Lu3TaO7 [C222_1] | WC (remark: doubtful: it includes the strain energy of another functional's geometry) | formation energy per atom: -3.6 eV per atom
GeSn3O8 [Pmmm] | DFT (PBE) | density: 6.456 g/cm3 | average nearest-neighbor distance: 2.023 Å | unit-cell edge length a: 3.169 Å | b-axis length: 6.689 Å | unit cell dimension c: 6.756 Å | mean interatomic distance between tin and its 6 nearest neighbouring atoms: 2.075 Å
Co2NiSi6 [P-3m1], (11-20) surface, 5.6 Å film | DFT (r2SCAN) | electron work function: 4.9 eV
InAlPAs [R3m], (11-20) surface, 6.2-Å-thick slab | hybrid DFT (HSE06) | electron affinity (EA): 4.6 eV
ordered In1.5Al0.5O3 [R3], neutral In on the Al site, 40-atom supercell | DFT (PBE) | mean radial shift ⟨Δr⟩ of the defect's first neighbours (negative if inward): 0.172 Å | largest host-atom relaxation distance: 0.212 Å
Ga5Al2PAs6 [Cm], Si at the Al position (site 2 of 2), on 1 of 6 sublattice sites | DFT (PBE) (remark: doubtful) | substitution energy E_sub: 1.7 eV
AlIr [R-3m], (11-20) surface, 7.0-Å-thick slab | PET-MAD-S 1.6 (machine-learned potential) | surface energy: 2.3 J m⁻²
rock-salt calcium monoselenide [Fm-3m] | HSE06@PBE | calculated minimum direct band gap: 4.118 eV; vs experimental value: smallest direct gap = 4.9 eV